DFT results

Task: estimate the HSE06 hybrid DFT result for the (010) facet of Y2ScGaN4 (space group #12) (8.1 Å film).
Answer: theoretical Eg (direct) 1.956 eV

Q: What does PET-OMat-S (machine-learned potential) give for a vanadium-for-Pd substitution (site 1 of 2) in D022 TaPd3 (space group #139) (1 in 27)?
A: The energy of substitution is 1.24 eV.

Q: What does MS-PBEl give for Ti2TaFe (space group #139)?
A: The magnetic moment per atom is 0.13 μB/atom.

Task: estimate the HSEsol result for a neutral vacancy on the Ru sublattice (site 4 of 4) in Ru4IrNiAl6 (space group #99) (48-atom cell).
Answer: DOS near EF (about ±0.4 eV) 0.354 states/eV per atom

Task: estimate the r2SCAN meta-GGA result for a C-for-N substitution (site 1 of 2) in Zr2Ti3RuN6 (space group #12) (16.7% C).
Answer: DOS near EF (about ±0.4 eV) 0.525 states/eV per atom

Q: What does r2SCAN meta-GGA give for a Si-for-P substitution in zirconium pyrophosphate (space group #58) (1 in 8)?
A: The net magnetic moment of the simulation cell (spin only) is 1 Bohr magnetons and the maximum spin magnetic moment on a single atom is 0.282 Bohr magnetons.

Task: estimate the SevenNet-0 (machine-learned potential) result for the (110) facet of beta-cristobalite-type germanium dioxide (space group #122) (7.2 Å film).
Answer: surface energy 1.33 J m-2

Q: What does DFT (PBEsol) give for Fe2CuAl3 (space group P4/mmm)?
A: The DOS near EF (about ±0.2 eV) is 0.810 states/eV per atom, the spin polarization near the Fermi level is -21.50 %, the Hill shear modulus is 94.50 GPa, the aggregate Young's modulus Y (VRH) is 239.2 GPa, the stiffness matrix element C11 is 249.0 GPa and the stiffness matrix element C12 is 142.2 GPa.

Task: estimate the HSE06 hybrid DFT result for a Cl-for-O substitution (next to 2 Cu) in dicalcium cuprate (space group #71) (1 in 15).
Answer: DOS near EF (about ±0.4 eV) 0.055 states/eV per atom

Q: What does HSE06 hybrid DFT give for CuGa3As2Te2 (space group P-4m2)?
A: The atomic volume is 25.0 Å^3/atom.

Task: estimate the MN15-L result for Cu2C3S3 (space group P-1).
Answer: DOS near EF (about ±0.4 eV) 0.188 states/eV per atom

Task: estimate the HSE06 hybrid DFT result for Hf substituting for Bi (6-fold site) in ScBi3O6 (space group P21/c) (1 in 12).
Answer: theoretical widest DOS gap near the Fermi level EF 1.484 eV, theoretical HOMO-LUMO energy gap ΔEHL 1.484 eV, net magnetic moment of the simulation cell (spin only) 1 Bohr magnetons and maximum spin magnetic moment on a single atom 0.234 Bohr magnetons

Q: What does DFT (PBEsol) give for a Pt-for-Ni substitution in PdNi2Se2 (space group #12) (1 in 16)?
A: The energy of substitution is 0.53 eV.

Task: estimate the LDA (VWN) result for the (110) facet of TaWCr2 (space group #225) (8.6 Å film).
Answer: DOS near EF (about ±0.2 eV) 1.004 states/eV per atom

Task: estimate the r2SCAN meta-GGA result for the (11-20) facet of KMgSbCl6 (space group #149) (13.4 Å film).
Answer: ionisation energy 6.99 eV

Q: What does vdW-DF-cx give for the (101) facet of CuInSn (space group #131) (14.6 Å film) (remark: doubtful: it includes the strain energy of another functional's geometry)?
A: The surface energy is 0.82 J m-2.

Task: estimate the r2SCAN meta-GGA result for As substituting for P (site 1 of 4) in HgGa4P4Se (space group Cm) (1 in 12).
Answer: theoretical widest DOS gap near the Fermi level EF 1.140 eV and theoretical HOMO-LUMO energy gap ΔEHL 1.140 eV

Task: estimate the r2SCAN meta-GGA result for a neutral vacancy on the Hf sublattice (13-fold site) in Hf6PdIn2 (space group #189) (27-atom cell).
Answer: average outward displacement of the defect's nearest neighbors -0.011 angstrom and max. displacement of host atoms 0.236 angstrom

Q: What does BLYP give for a neutral vacancy on the Cr sublattice (site 1 of 2) in Ag2Cr3TaS8 (space group #10) (28-atom cell) (remark: not the ground state)?
A: The net magnetic moment of the simulation cell (spin only) is 12 Bohr magnetons and the maximum spin magnetic moment on a single atom is 2.678 Bohr magnetons.

Task: estimate the PET-MAD-S 1.6 (machine-learned potential) result for Sr3Mg2Cd2La (space group #107).
Answer: atomic volume 33.4 Å^3/atom

Q: What does DFT (PBEsol) give for SnMoO4 (space group I41md) (remark: not the ground state)?
A: The DOS near EF (about ±0.4 eV) is 0.290 states/eV per atom, the spin polarization near the Fermi level is 30.71 % and the maximum spin magnetic moment on a single atom is 1.152 Bohr magnetons.

Task: estimate the HSE06 hybrid DFT result for a Sn-for-Si substitution (site 4 of 4) in Si7C2Ge5 (space group #5) (1 in 21).
Answer: theoretical widest DOS gap near the Fermi level EF 1.001 eV and theoretical HOMO-LUMO energy gap ΔEHL 1.001 eV

Q: What does r2SCAN meta-GGA give for the (100) facet of Mn2Pt5Zn (space group #55) (5.4 Å film) (remark: doubtful)?
A: The DOS near EF (about ±0.2 eV) is 0.600 states/eV per atom.

Q: What does DFT-LDA give for Zr3GeSi (space group #12)?
A: The DOS near EF (about ±0.4 eV) is 0.723 states/eV per atom.

Task: estimate the HSE06 hybrid DFT result for a thin film exposing the (100) face of TaGeSb (about 7 Å thick (on the ordered crystal's own axes), with Zr for the outermost Ta).
Answer: theoretical energy gap 0.00 eV

Q: What does r2SCAN meta-GGA give for an Ag-for-In substitution (8-fold site) in In10Sn4Bi (space group #87) (1 in 20)?
A: The length of lattice vector a is 11.41 angstrom, the lattice parameter c is 7.120 angstrom, the ⟨d⟩ from the doped site to its 8 NNs is 3.238 angstrom and the relative variation of the volume per atom is -0.018 %.

Task: estimate the HSE06 hybrid DFT result for an Y-for-Sr substitution (9-fold site) in n = 3 Ruddlesden–Popper Sr4Ti3O10 (12.5% Y) (remark: doubtful).
Answer: theoretical widest DOS gap near the Fermi level EF 3.409 eV
When Sr4Ti3O10 (I4/mmm) is measured, the band gap is 3.39 eV (film, 49.3 nm, in the basal plane, ellipsometry and reflectivity).

Task: estimate the r2SCAN meta-GGA result for the (001) surface of W3GaAl3Ge2 (space group C2) (6.7 Å film).
Answer: DOS near EF (about ±0.2 eV) 0.559 states/eV per atom

Q: What does PET-OMat-S (machine-learned potential) give for NdAuSb2 (space group #129)?
A: The atomic volume is 25.6 Å^3/atom.

Task: estimate the HSE12s result for Ba2Sr4Te5S (space group P-1).
Answer: longitudinal wave speed cL in a polycrystal 3.661 km/s, polycrystalline transverse sound velocity 2.131 km/s and ΘD (elastic) 209.7 K

Task: estimate the BEEF-vdW result for LaAg4Zn (space group #216).
Answer: DOS near EF (about ±0.4 eV) 0.474 states/eV per atom

Task: estimate the HSE06+D3(BJ) result for Ta2PTe7I2 (space group P1) (close pair) (remark: doubtful: it includes the strain energy of another functional's geometry).
Answer: binding energy Eb of the defect pair (negative for attraction) -0.672 eV